{"formula": "tetragonal ordered GeS0.5Se0.5", "sg": "I-42d, no. 122", "xc": "DFT (PBEsol)", "mean atomic volume [Å³/atom]": 24}
{"formula": "AlB2-type VB2", "xc": "r2SCAN meta-GGA", "mean atomic volume [Å³/atom]": 8, "experiment": "volume 7.82 Å³/atom (diffraction)"}
{"formula": "orthorhombic ordered Ga0.25Al0.75P0.5As0.5", "sg": "Pmm2, no. 25", "case": "at 4.5 gigapascals", "xc": "HSE06 hybrid DFT", "mean atomic volume [Å³/atom]": 21}
{"formula": "MgSnP2", "sg": "I-42d", "xc": "DFT (PBEsol)", "mean atomic volume [Å³/atom]": 25}
{"formula": "monoclinic Co2 Fe3", "sg": "C2/m, no. 12", "case": "(001) biaxial strain, ε = +1.2%", "xc": "N12", "mean atomic volume [Å³/atom]": 11}
{"formula": "monoclinic Nb1 O4 Y1", "sg": "P2/c, no. 13", "xc": "rev-vdW-DF2", "mean atomic volume [Å³/atom]": 12, "experiment": "Nb1 O4 Y1 (C2/c): volume 12.22 Å³/atom (diffraction)"}
{"formula": "tetragonal As2 B3 Sb1", "sg": "I-4m2, no. 119", "xc": "WC", "mean atomic volume [Å³/atom]": 15}
{"formula": "tetragonal Ni3 Pd1 Si2", "sg": "P4mm, no. 99", "xc": "HSE06 hybrid DFT", "mean atomic volume [Å³/atom]": 12}
{"formula": "trigonal ordered GaTe0.125Se0.875", "sg": "P3m1, no. 156", "case": "+1.5% axial strain in the [11-20] direction", "xc": "PET-MAD-S 1.6+D3(BJ) (machine-learned potential)", "mean atomic volume [Å³/atom]": 25}
{"formula": "ZrTiPt2Si2", "sg": "P-4m2", "case": "-4.5% biaxial strain in the (001) plane", "xc": "sX-LDA", "mean atomic volume [Å³/atom]": 17}
{"formula": "PbSnS2", "sg": "R-3m", "xc": "PET-OMat-S (machine-learned potential)", "mean atomic volume [Å³/atom]": 26}
{"formula": "tetragonal Cu3 Sb1 Te4", "sg": "I-42m, no. 121", "xc": "r2SCAN+D3(BJ)", "mean atomic volume [Å³/atom]": 27}
{"formula": "orthorhombic ordered Ba0.5Sr0.5Ag2GeSi", "sg": "Amm2, no. 38", "case": "(001) biaxial strain, ε = +4.5%", "xc": "r2SCAN meta-GGA", "mean atomic volume [Å³/atom]": 23}
{"formula": "NaBiS2", "sg": "R-3m", "xc": "r2SCAN meta-GGA", "mean atomic volume [Å³/atom]": 24}
{"formula": "rhombohedral Pb4 S1 Se4 Zn1", "sg": "R3m, no. 160", "xc": "MACE-MPA-0 (machine-learned potential)", "mean atomic volume [Å³/atom]": 35}
{"formula": "MgTlSbCl6", "sg": "P312", "xc": "DFT-LDA", "remark": "doubtful: it relaxed to a cell whose proportions differ from the given one's by over 8%", "mean atomic volume [Å³/atom]": 28}